Computed values

Calculations on tetragonal AlIn$_{4}$SbAs$_{4}$ (No. 82) with DFT-HSE06 yield a theoretical minimum direct band gap of 0.75 eV, a theoretical SOC-corrected band gap of 0.60 eV, a density ρ of 5.32 g cm⁻³ and a decomposition energy (negative if stable) of 20 meV atom⁻¹.

With r²SCAN+rVV10, we obtain for rhombohedral HgBa$_{3}$Na$_{2}$Po$_{2}$Te$_{2}$ (No. 166) a density ρ of 5.89 g cm⁻³, a decomposition energy (negative if stable) of 31 meV atom⁻¹ and a cohesive energy of 3.43 eV atom⁻¹.

Calculations on tetragonal platinum silicide Pt$_{2}$Si (No. 139) with r²SCAN+rVV10 yield a ΔE$_{f}$ of -0.75 eV atom⁻¹. As measured, it has a formation enthalpy of -190 kJ/mol (298.15 K, calorimetry).

Calculations on orthorhombic intermetallic CaMgCu$_{2}$Al$_{2}$ (No. 65) with DFT-PBEsol yield an atomic volume of 17.9 Å^3/atom.

With DFT-HSE06, we obtain for monoclinic W$_{2}$TiCs$_{2}$TeO$_{12}$ (No. 12) a net magnetization of 0.00 μB/atom.

Calculations on Ba3V2S8 (C2/c) with DFT-r2SCAN yield an atomic volume of 26.4 Å^3/atom.

Calculations on rhombohedral HfY$_{6}$N$_{6}$F$_{2}$ (No. 166) with r²SCAN+rVV10 yield a density ρ of 6.67 g cm⁻³, a decomposition energy (negative if stable) of 32 meV atom⁻¹, a cohesive energy of 6.64 eV atom⁻¹ and a density of states at the Fermi energy of 0.17 per eV per atom.

Calculations on Heusler TiCo$_{2}$Si (no spin) with DFT-r2SCAN yield a ΔE$_{f}$ of -0.52 eV atom⁻¹. In the lab, TiCo2Si (Fm-3m) shows a formation enthalpy of -245.6 kJ/mol (powder, 298 K, high-temperature direct synthesis calorimetry).

Calculations on T′-La2CuO4 (I4/mmm) with DFT-r2SCAN yield a shear modulus of elasticity of 65 GPa and a Young's modulus of 168 GPa. Experiment gives La2CuO4 (Cmce) a shear modulus of 63 GPa (ceramic, corrected to zero porosity) and a Young's modulus of 152 GPa (ceramic, corrected to zero porosity).

Calculations on the (11-20) surface plane of rhombohedral WSi$_{2}$N$_{4}$ (No. 160) with r²SCAN+rVV10 yield a surface formation energy of 3.69 J/m².

Calculations on hydrogen at an interstitial site (H$_{\mathrm{i}}$) in orthorhombic MgCu$_{2}$SiTe$_{4}$ (No. 31) with r²SCAN+rVV10, against HSE06's band edges yield an ionization energy of the deepest defect level, measured from the nearer band edge of 0.12 eV, a donor transition level below the conduction band minimum of 0.93 eV, an E$_{A}$ − E$_{V}$ of 0.12 eV and a ΔE$_{form}$(H_i, q = +1) at the VBM of 1.26 eV.

With DFT-HSE06, we obtain for hexagonal lithium tantalum oxide LiTaO$_{2}$ (No. 187) a theoretical minimum direct band gap of 2.69 eV.

Calculations on rhombohedral ZnYAsO (No. 166) with the study of doping limits (r²SCAN, against HSE06's band edges) yield a p-type Fermi-level pinning energy above the valence-band maximum of -0.96 eV.

Calculations on monoclinic indium aluminum nitride In$_{2}$AlN$_{3}$ (No. 9) with r²SCAN+rVV10 yield an atomic volume of 13.5 Å^3/atom.

With DFT-r2SCAN, we obtain for the (13-1) surface of Ca12Hf5GeO24 (P2/m) a valence band maximum below the vacuum level of 4.98 eV.

With DFT-r2SCAN, we obtain for orthorhombic MoYLu$_{3}$La$_{2}$Sb$_{2}$ (No. 38) an atomic volume of 28.6 Å^3/atom.